First-principles data

monoclinic KO3Cl(0 1 0) slab, 8.4 Å slab by HSE06@PBE -> ionization energy 7.70 eV
CaO(0 0 1) slab, 4.8 Å slab by DFT-LDA -> ionization energy 4.19 eV
ordered In0.5Al0.5Bi(11-20) slab (space group R-3m), 4.3 Å slab by DFT (PBE) -> ionization energy 4.31 eV
Bi2Sb2STe5 (space group Pm), sheet, 2 layers by DFT-LDA (remark: doubtful) -> ionization energy 5.43 eV
PtSTe, sheet by r2SCAN meta-GGA (remark: doubtful) -> ionization energy 6.56 eV
3R-MoS2 (space group R3m), two-dimensional (2D) nanosheet, 2-layer by LAK (remark: doubtful) -> ionization energy 5.70 eV [measured: MoS2 (2H monolayer, P63/mmc): ionisation energy = 6.02 eV (monolayer, UPS)]
GaAlO3, two-dimensional (2D) nanosheet by AM05 (remark: doubtful) -> ionization energy 8.51 eV
Sb2Te3, sheet by AM05 -> ionization energy 5.00 eV
ZrSSe (space group P-3m1), sheet, 2 layers by PBE0@PBE -> ionization energy 6.64 eV
SnGeSi (space group P3m1), (11-20) surface, 6.2 Å film, hydrogen-capped by DFT (PBEsol) -> ionization energy 4.67 eV
ordered SnS0.5Se0.5(11-20) slab (space group R-3m), 8.4 Å slab by HSEsol -> ionization energy 5.06 eV
La4N2Se3(1 0 0) slab (space group Pnnm), 7.2 Å slab by DFT (PBEsol) -> ionization energy 4.99 eV
wurtzite CdS(10-10) slab, 10.7 Å slab by DFT (PBEsol) -> ionization energy 5.92 eV [measured: CdS (P63mc): ionisation energy = 7.21 eV]
ZnTe(1 1 0) slab, 19.7 Å slab by HSE06@PBE -> ionization energy 5.65 eV [measured: ionisation energy = 5.76 eV ((110) face)]
KO4Cl, film, in (001) orientation,, thickness ~7 Å, S replacing the outermost O atoms by DFT (PBE) -> ionization energy 6.05 eV
alpha-cristobalite SiO2(0 0 1) slab, 8.8 Å slab by DFT-LDA -> ionization energy 8.39 eV [measured: SiO2 (amorphous): ionisation energy = 9.4 eV]
B3AlN4 (space group P3m1), (11-20) surface, 4.0 Å film by HSE06@PBE -> ionization energy 6.13 eV
Ga2AlAs3 (space group P3m1), (11-20) surface, 8.0 Å film by DFT (PBEsol) -> ionization energy 5.13 eV
Li2CuO2(0 1 0) slab (space group Immm), 3.7 Å slab by DFT (PBE) -> ionization energy 3.20 eV
SnS2(1 1 0) slab (space group I-42d), 9.7 Å slab by r2SCAN meta-GGA -> ionization energy 6.78 eV [measured: SnS2 (P-3m1): ionisation energy = 6.44 eV (single crystal, 300 K, slight surface contamination, possible band bending, XPS)]
MgSe, film, in (11-20) orientation,, ≈8-Å-thick layer by HSE06 hybrid DFT -> ionization energy 6.94 eV
PbGe3 (space group P3m1), (11-20) surface, 4.2 Å film by DFT (PBE) -> ionization energy 4.57 eV
Pb4SnSe5(11-20) slab (space group R-3m), 8.6 Å slab by DFT (PBEsol) -> ionization energy 4.54 eV
GaAlS3(0 1 0) slab (space group Cc), 9.6 Å slab by r2SCAN meta-GGA -> ionization energy 6.65 eV
tetragonal scheelite BiVO4(0 0 1) slab, 5.8 Å slab by DFT (PBE) -> ionization energy 7.29 eV
KInS2 (space group I-42d), (110) surface, 10.1 Å film by HSE06@PBE -> ionization energy 6.05 eV
rutile ZnF2(0 0 1) slab, 4.7 Å slab by HSE06@PBE -> ionization energy 9.70 eV
MgPbSSe(11-20) slab (space group R3m), 4.0 Å slab by DFT (PBEsol) -> ionization energy 5.33 eV
wurtzite MgTe(11-20) slab (space group P6_3mc), 11.4 Å slab by DFT (PBEsol) -> ionization energy 5.89 eV
SiGeO4 (space group Cmmm), (010) surface, 9.3 Å film by DFT (PBEsol) -> ionization energy 7.59 eV
beta-Ga2O3(1 0 0) slab, 18.2 Å slab by WC -> ionization energy 7.09 eV
Bi3SbS3Te3, sheet by RPBE (remark: doubtful) -> ionization energy 5.62 eV